Calculated properties

Crystal & Space group & System & Functional & V/N [Å³ per atom] & observed \\
\hline
SnBe2GeSb4 & I-4 & - & DFT-r2SCAN & 26.9 & - \\
BiLaRb2Te4 & P2/m & at 1 GPa & DFT-r2SCAN & 39.0 & - \\
Ti2Ru6C & Fm-3m & - & PET-MAD-S 1.6 (machine-learned potential) & 13.3 & - \\
In2Al6As7P & P3m1 & - & r²SCAN50 & 23.1 & - \\
mercury telluride & Pnma & - & rev-vdW-DF2 & 33.3 & HgTe (F-43m): volume = 34.01 Å³/atom (diffraction) \\
HfBaSb2O8 & C2/m & +0.75% biaxial strain in the (001) plane & DFT-PBEsol & 17.0 & - \\
SrCaSn2O6 & P4/mmm & - & DFT-HSE06 & 13.2 & - \\
CuNiPt6 & I4/mmm & - & EAM (force field) & 13.9 & - \\
Cu2La3Ge4 & C2/m & +1.2% uniaxial strain along [100] & MACE-MPA-0 (machine-learned potential) & 23.0 & - \\
CuPdSb4 & P4/mmm & - & SevenNet-l3i5 (machine-learned potential) & 24.1 & - \\
Ru4IrCo & P3m1 & -2.4% uniaxial strain along [11-20] & DFT-PBEsol & 12.8 & - \\
Al7Ti3 & C2/m & -3.6% biaxial strain in the (001) plane & DFT-PBEsol & 14.8 & - \\
CrCu2Se4 & P-42m & - & rev-vdW-DF2 & 22.4 & - \\
TaW2TiC4 & C2/m & - & MACE-MPA-0 (machine-learned potential) & 10.5 & - \\
ReWMoNbSe8 & Pmm2 & - & GFN1-xTB (tight binding) & 18.4 & - \\
Al3AgPr & I4mm & - & HSEsol & 20.1 & - \\
Ga3In2Sb5 & Cm & - & DFT-PBEsol & 30.9 & - \\
C2H6Cd & P2_1/c & - & rVV10 & 10.3 & volume = 11.16 Å³/atom (150 K, diffraction) \\
SiGeO4 & I-4 & - & SevenNet-l3i5 (machine-learned potential) & 16.0 & - \\
Cs2HfF4Br2 & C2/m & +1% biaxial strain in the (001) plane & DFT-PBEsol & 28.0 & - \\
GeCl2Br2 & C2/c & - & rev-vdW-DF2 & 31.3 & - \\
Ba2CdN2 & I4/mmm & +0.5% uniaxial strain along [110] & MACE-MPA-0 (machine-learned potential) & 24.6 & - \\
zinc-blende gallium antimonide & F-43m & -1.6% biaxial strain in the (001) plane & DFT (LDA) & 27.7 & - \\
HgBrI & Cmc2_1 & - & HSE06+D3 & 39.7 & - \\